When RuSrO3 in #140 is calculated with PBE, the volume is 12.4 Å³/atom. In the lab, RuSrO3 (Pnma) shows a volume of 12.08 Å³/atom (diffraction).

When Sn3TiSe8 in #12 (biaxial ε_∥ = -1%, (100) plane) is calculated with PBE+D3(BJ), the volume is 24.1 Å³/atom.

We ran SevenNet-0 (machine-learned potential) on Ru5Nb2Ta2Ti in #123 and found that its volume is 15.9 Å³/atom.

We ran r²SCAN on ordered Zr0.25Ti0.75O2 in #21 (biaxial ε_∥ = +0.8%, (010) plane) and found that its volume is 12.2 Å³/atom.

When BeSe in #136 is calculated with PBE, the volume is 18.2 Å³/atom.

We ran PET-MAD-S 1.6 (machine-learned potential) on VSiC2 in R3m and found that its volume is 10.9 Å³/atom.

When Nb3AsP2 in #8 (Cm atomic arrangement with 25% mixed pairs) is calculated with SevenNet-0 (machine-learned potential), the volume is 16.8 Å³/atom.

When defect chalcopyrite CdGa2Te4 in I-4 (+1.2% biaxial strain in the (001) plane) is calculated with r²SCAN+D3(BJ), the volume is 32.3 Å³/atom. In the lab, unstrained CdGa2Te4 (I-4) shows a volume of 31.32 Å³/atom (diffraction).

We ran PBEsol on bcc Ag and found that its volume is 17.0 Å³/atom. As measured, Ag (Fm-3m) has a volume of 16.87 Å³/atom (diffraction).

We ran PBEsol on ordered Zr0.5Hf0.5O2 in #119 and found that its volume is 14.0 Å³/atom.

We ran PBE+D3(BJ) on ordered Mg0.5Zn0.5Cl2 in #12 (biaxial ε_∥ = -0.8%, (100) plane) and found that its volume is 21.6 Å³/atom.

We ran rVV10 on SbB3N4 in #38 and found that its volume is 13.6 Å³/atom.

When ordered ZnTe0.75Se0.25 in #221 is calculated with PBEsol, the volume is 21.5 Å³/atom.

We ran MACE-MPA-0 (machine-learned potential) on Hf3ZrC2N2 in Pm and found that its volume is 12.1 Å³/atom.

When alpha-cristobalite SiO2 is calculated with PET-OMat-S (machine-learned potential), the volume is 15.3 Å³/atom. As measured, it has a volume of 14.27 Å³/atom (diffraction).

When TiVN2 in #164 is calculated with MACE-MPA-0 (machine-learned potential), the volume is 9.3 Å³/atom.